Computed values

crystal & space group & system & method & remark & result & experiment \\
\hline
MnSi & F-43m & - & SevenNet-l3i5 (machine-learned potential) & - & volume 24 Å³/atom & MnSi (P213): volume 11.84 Å³/atom (diffraction) \\
ordered Mo0.25W0.75Se2 & - & nanosheet & LAK & - & electron affinity 3.7 eV & - \\
Rb4Si2GeCS2 & Cm & +2.4% uniaxial strain parallel to [100] & PBEsol+D3(BJ) & - & calculated band gap Eg 1.2 eV & - \\
BaHg3 & Pm-3m & - & PBEsol & - & heat of formation -0.4 eV per atom & - \\
LaYLu2O6 & R32 & cell parameters taken from LaYSc2O6 & HSE06 & - & calculated direct band gap 5.921 eV & - \\
TaN & P63/mmc & -1.5% equibiaxial strain in (11-20), other strain components zero & PBEsol & - & electronic density of states near the Fermi level (within about 0.2 eV) 0.164 states/eV per atom; mean magnitude of the group velocity on the Fermi surface 4.428 10⁵ m/s & - \\
Cu2BiSbS4 & P21/m & - & PET-OMat-S+D3(BJ) (machine-learned potential) & without LO-TO splitting & maximum zone-center phonon frequency (no LO-TO splitting) 347 cm⁻¹ & - \\
ZrCo2 & Fd-3m & - & r2SCAN & - & electronic density of states near the Fermi level (within about 0.2 eV) 1.209 states/eV per atom & - \\
MnPtF6 & R-3 & - & PET-OMat-S (machine-learned potential) & not the ground state & elastic stiffness c44 32.34 GPa & - \\
GaAs & P63/mmc & - & PBEsol & - & volume 19 Å³/atom & GaAs (F-43m): volume 22.59 Å³/atom (diffraction) \\
Si2CO6 & C2 & - & SevenNet-l3i5 (machine-learned potential) & without LO-TO splitting & maximum zone-center phonon frequency (no LO-TO splitting) 1149 cm⁻¹ & - \\
Sr2RuNbO6 & C2/m & biaxially strained by -0.8% in the (001) plane & RPBE & - & calculated band gap Eg 0.0 eV & - \\
ordered Cd0.25Zn0.75O & P-43m & - & GLLB-SC & - & effective mass of electrons 0.19 m₀ & - \\
SrNi2As2 & P4/nmm & on the lattice of SrPt2As2 & PBEsol & - & electronic density of states near the Fermi level (within about 0.2 eV) 0.737 states/eV per atom & - \\
chalcopyrite ZnSnSb2 & - & biaxially strained by +2.4% in the (001) plane & r2SCAN & - & volume 32 Å³/atom & - \\
KBiHf2O6 & Amm2 & - & SCAN & - & directionally averaged hole effective mass (harmonic mean) 1.769 m₀ & - \\
zinc-blende InAs & F-43m & -4.5% biaxial strain in the (001) plane & RPBE & - & strain energy per atom 28.12 meV/atom; average of the two in-plane principal stresses (tension taken as positive) -3.428 GPa & - \\
TiO2 & P6422 & -3% equibiaxial strain in (0001), other strain components zero & Buckingham (force field) & - & strain energy per atom 18.21 meV/atom; average of the two in-plane principal stresses (tension taken as positive) -4.677 GPa & - \\
HfZrNb2Si4 & Pmm2 & - & MACE-MPA-0 (machine-learned potential) & - & volume 17 Å³/atom & - \\
ZrSn3S8 & R-3m & -2% uniaxial strain parallel to [0001] & RPBE & - & effective mass of electrons 0.17 m₀ & - \\
tetragonal perovskite BaTiO3 & - & - & GW (G0W0 from PBE) & - & calculated band gap Eg 3.3 eV & band gap 3.3 eV (perovskite, approximate) \\
NiCuAl2 & P4/mmm & biaxially strained by +1% in the (100) plane & MACE-MPA-0 (machine-learned potential) & - & min. optical phonon freq. at Γ (imag. as negative) 129.1 cm⁻¹ & - \\
CuI & P4/nmm & -1% uniaxial strain parallel to [110] & r²SCAN+rVV10 & - & volume 26 Å³/atom & unstrained CuI (F-43m): volume 29.08 Å³/atom (diffraction) \\
Mg2Bi & P6/mmm & - & SevenNet-0 (machine-learned potential) & doubtful: it relaxed to a cell whose proportions differ from the given one's by over 8% & min. optical phonon freq. at Γ (imag. as negative) -106.6 cm⁻¹ & - \\
NbMoCSi & P3m1 & ordering with P3m1 symmetry, 57% of pairs unlike & SevenNet-0 (machine-learned potential) & - & volume 13 Å³/atom & - \\
Hf4AgCu & C2/m & -2% uniaxial strain parallel to [001] & PBEsol & - & calculated band gap Eg 0.0 eV & - \\
ordered Mg0.75Zn0.25O & Pm-3m & - & HSE06@PBE & - & calculated band gap Eg 4.2 eV & - \\
Mg3Zn3Al4N8 & C2 & - & PBE+D3(BJ) & - & calculated band gap Eg 1.9 eV & - \\
Cr3Co3Ir2 & P-6m2 & - & LDA & - & density 13.36 g cm⁻³; mean nearest-neighbor separation 2.457 Å; unit-cell edge length a 5.068 Å; c lattice constant 4.009 Å; average of the 12 shortest interatomic distances from the Co site 2.502 Å & - \\
CSi3 & P3m1 & +1.2% uniaxial strain parallel to [0001] & PBE & - & volume 15 Å³/atom & - \\
HfZrGe4Si2O16 & C2/m & -1.5% biaxial strain in the (001) plane & PBEsol & - & longest Ge–X distance (X = first-shell neighbor) 1.914 Å; ε⊥ (normal to the (001) plane) 1.621 % & - \\
TiWN & P31m & +2.4% equibiaxial strain in (0001), other strain components zero & PBE & - & electronic density of states near the Fermi level (within about 0.2 eV) 0.458 states/eV per atom; strain energy per atom 25.61 meV/atom; average of the two in-plane principal stresses (tension taken as positive) 13.54 GPa & - \\